1. hexagonal Hf₂N₂Se (space group P6₃/mmc, hexagonal): PET-OMat-S (machine-learned potential) (remark: without LO-TO splitting) highest phonon wavenumber at q = 0 (without LO–TO splitting) 641 cm^-1
2. orthorhombic B₄P₂AsSb (space group Pmm2, orthorhombic), under 10 GPa pressure: DFT-PBEsol softest optical mode frequency at q = 0 (negative if unstable) 133.2 cm^-1, mean κ_lat (T = 300 K) 229.8 W/mK, isotopically pure lattice thermal conductivity κ_pure at room temperature, averaged over x, y and z 278.3 W/mK
3. hexagonal ordered Mg₀.₅Zn₀.₅O (space group P6̄m2, hexagonal), biaxially strained by +1% in the (101̄0) plane: DFT (r2SCAN) volume 11 A^3/atom
4. SrCuGe3 (space group I4mm): r2SCAN+rVV10 E_f -0.4 eV atom⁻¹
5. monoclinic RhPt₂Zn (space group C2/m, monoclinic): MACE-MPA-0 (machine-learned potential) volume 15 A^3/atom
6. Cs3PS3 (space group R3m): r2SCAN+D4 E_f -1.2 eV atom⁻¹
7. cubic RhPdCuAl (space group F4̄3m, cubic), biaxially strained by +3% in the (111) plane: DFT-PBEsol N(E) within ~0.2 eV of E_F 0.280 states/eV per atom, average v_F 6.210 10⁵ m/s, energy difference ΔE with respect to the unstrained lattice 26.61 meV/atom, direction-averaged in-plane stress σ_ip (positive for tension) 10.32 GPa
8. Sc6N3S2O (space group C2/m): HSE12s+SOC theoretical band gap 0.0 eV
9. TaWMo2C4 (space group Pmm2): DFT-PBEsol volume 10 A^3/atom
10. orthorhombic HgZn₃S₂Se₂ (space group Cmm2, orthorhombic): DFT (LDA) m_e* 0.09 m₀
11. Cu2Sb-type MnGeAl (space group P4/nmm): DFT-PBEsol mass density 5.996 g/cc, avg. NN distance r_NN 2.540 Å, cell length a 2.771 Å, lattice parameter c 11.15 Å, average distance from the Ge site to its 14 nearest neighbors 3.054 Å [observed: density 5.65 g/cm³ (tetragonal), a = 3.914 Å]
12. trigonal CdZn₃Se₃Te (space group P3m1, trigonal), keeping the MgZn₃Se₃Te lattice: DFT (r2SCAN) theoretical lowest direct bandgap 0.995 eV